First-principles data

Ti₂Fe₄SnC (space group P4/mmm), at 2.5 GPa / SevenNet-l3i5 (machine-learned potential) (remark: doubtful: it relaxed to a cell whose proportions differ from the given one's by over 8%) / frequency of the lowest Γ-point optical mode (negative values denote imaginary frequencies) -316.9 cm-1
Ga₃B₃N₄P₂ (space group P3m1) / PBE+rVV10L / computed electronic band gap 0.00 eV
TiO₂ (space group Fd3̄m), +3% biaxial strain in the (001) plane / PBE+U / cell volume per atom 25.8 Å3/atom [experiment: unstrained TiO2 (P42/mnm): volume 10.41 Å³/atom (diffraction)]
HfTi3O8 (space group P2/m), -1.5% biaxial strain in the (100) plane / GW (G0W0 from PBE) / computed direct gap Eg,dir 3.730 eV
antiperovskite Co₃GaN / DFT-LDA / density of electronic states g(E) within roughly 0.2 eV on either side of the Fermi level 0.899 states/eV per atom / spin polarization near the Fermi level -8.65 % / maximum spin magnetic moment on a single atom 0.592 μ_B
GeSiO4 (space group Cmmm), +1.6% biaxial strain in the (001) plane / r2SCAN meta-GGA / energy relative to the unstrained structure 5.780 meV atom⁻¹ / average in-plane stress (σxx + σyy)/2 (tensile > 0) 7.291 GPa
TiVO₄, two-dimensional (2D) nanosheet / DFT (PBEsol) / density of electronic states g(E) within roughly 0.2 eV on either side of the Fermi level 0.562 states/eV per atom / spin polarization near the Fermi level 99.81 % / maximum spin magnetic moment on a single atom 0.931 μ_B
Ag₄FeNi₃O₈ (space group C2/m) / PBE+U / formation energy from the elements -0.93 eV atom⁻¹